Compound & Space group & System & experiment & Theory & Remark & Result \\
\hline
1T-HfS2 & P-3m1 & -1% biaxial strain in the (0001) plane & unstrained HfS2 (P-3m1): band gap = 2.06 eV (20 K, transmittance and thermoreflectance) & PBE0 & - & calculated band gap 2.28 eV \\
L12-ordered CrPt3 & - & - & volume = 14.52 Å³/atom (diffraction) & DFT-LDA & - & volume 14.1 A^3/atom \\
Na4SiCO6 & C2, #5 & under 8 GPa pressure & - & HSEsol & - & calculated band gap 5.07 eV \\
Ca2CuO2Cl2 & I4/mmm, #139 & - & - & PBE+D4 & - & DOS within ~0.2 eV of EF 0.122 states/eV per atom \\
Nb2S5 & I4/mmm, #139 & under 4 GPa pressure & - & SCAN & - & DOS within ~0.2 eV of EF 0.373 states/eV per atom \\
In3Al4P3As4 & R3m, #160 & under biaxial strain of +1.6% in the (0001) plane & - & DFT (PBEsol) & - & calculated band gap 0.78 eV \\
YCuCoP2 & I-4m2, #119 & -4.5% strain applied along the [001] axis & - & rSCAN & - & DOS within ~0.2 eV of EF 0.340 states/eV per atom \\
In3PAs2 & P3m1, #156 & - & - & DFT (PBEsol) & doubtful & second-order elastic constant C44 23.36 GPa; ν_VRH 0.312; empirically estimated Vickers hardness 3.805 GPa; isotropic aggregate VP 4.187 km s⁻¹; polycrystalline shear wave velocity 2.188 km s⁻¹; elastic Debye temperature θD 241.1 K \\